DFT results

Within PBEsol, chalcopyrite-type CuPN2 (-2.4% biaxial strain in the (110) plane) is found to have a static dielectric constant κ of 10.9.
Within PBEsol, Sr2PdPtBi2 (Pc) is found to have a bulk modulus K of 60 GPa.
Si2I (R-3m) was studied in HSE06, where its computed minimum vertical band gap equals 1.552 eV.
NiCuTe (F-43m) was studied in RPA@r2SCAN, where its E_form equals -0.12 eV/atom.
Within r2SCAN, NaGaSe2O8 (C2/m) is found to have a lowest zone-center optical phonon frequency (negative if imaginary) of 83.95 cm^-1, an average high-frequency dielectric constant of 2.888 and a mean long-wavelength refractive index of 1.700.
Within r2SCAN+rVV10, magnesium orthovanadate (Cmce) is found to have a volume per atom of 10.9 A^3/atom.
Within GFN1-xTB (tight binding), SiGe7 (P-4m2) (-3% uniaxial strain along [110], other dimensions held) is found to have a lowest zone-center optical phonon frequency (negative if imaginary) of 48.53 cm^-1.
Within PBEsol, In2Al2As3Bi (R3m) is found to have a density of states N(E) averaged over approximately EF ± 0.2 eV of 0.163 states/eV per atom.
TaW4 (R-3m) was studied in MACE-MPA-0 (machine-learned potential), where its volume per atom equals 16.4 A^3/atom.
Within PBEsol, SrCa3S4 (P4/mmm) (-0.75% uniaxial strain along [110]) is found to have a lowest zone-center optical phonon frequency (negative if imaginary) of 72.55 cm^-1, an average high-frequency dielectric constant of 5.127 and a mean long-wavelength refractive index of 2.264.
Al4GaN5 (Immm) (-2.4% biaxial strain in the (001) plane) was studied in revPBE0+SOC, where its computed minimum vertical band gap equals 5.486 eV.
HgGa2S2Se2 (C2) (+1.5% shear strain between [100] and [010]) was studied in LDA, where its computed minimum vertical band gap equals 1.095 eV.
Within PBEsol, ScZrCoZn (P4mm) (+1.5% shear strain between [001] and [100]) is found to have a density of states N(E) averaged over approximately EF ± 0.2 eV of 0.828 states/eV per atom, an average Fermi velocity of 2.549 10⁵ m/s, a spin polarization near EF of -5.01 %, a maximum spin magnetic moment on a single atom of 0.660 μ_B, an E(ε) − E(0) of 0.575 meV/atom and a stress in shear of 0.718 GPa.
CsZnInCl6 (P312) was studied in PET-OMAD-S (machine-learned potential), where its bulk modulus K equals 18 GPa.
CoAuP (P4/nmm) was studied in WC, where its volume per atom equals 13.8 A^3/atom.
Within PET-OMat-S (machine-learned potential), LaLuH4 (P4/mmm) (1 + 1 superlattice) is found to have a volume per atom of 12.6 A^3/atom.
Na2CdGeS4 (I-4) was studied in HSE06, where its conduction-band effective mass equals 0.31 m_e.
cuprite (red copper oxide) was studied in r2SCAN, where its lowest zone-center optical phonon frequency (negative if imaginary) equals 72.07 cm^-1.
Pt2Si (I4/mmm) was studied in LAK, where its volume per atom equals 15.9 A^3/atom. When Pt2Si (I4/mmm) is measured, the volume is 15.49 Å³/atom (diffraction).
Mn2N (P63/mmc) (+3.6% biaxial strain in the (0001) plane, other dimensions held) was studied in HSE06 (remark: without LO-TO splitting), where its highest optical phonon frequency at Γ equals 583 cm^-1.
BNT (C2/m) was studied in HSE06, where its unit-cell parameter a equals 10.80 angstrom, its lattice parameter b equals 5.404 angstrom, its lattice constant c equals 5.643 angstrom, its mass per unit volume equals 4.597 g/cm³, its average nearest-neighbor distance equals 1.930 angstrom and its lattice parameter β (conventional cell) equals 111.7 degrees. Measurements on Na0.5Bi0.5TiO3 (alloy, rhombohedral perovskite, R3c) find a density of 6.01 g/cm³ (ceramic, X-ray density, powder XRD Rietveld).
Th2NAsO (P3m1) (+1.5% biaxial strain in the (0001) plane, other dimensions held) was studied in r2SCAN, where its computed minimum vertical band gap equals 1.393 eV.
NaLuAs2O6 (R3) was studied in WC, where its E_form equals -1.82 eV/atom.
CsNaLa2O4 (P-6m2) was studied in MS-PBEl (remark: doubtful), where its hole effective mass (harmonic mean over directions) equals 2.285 m_e.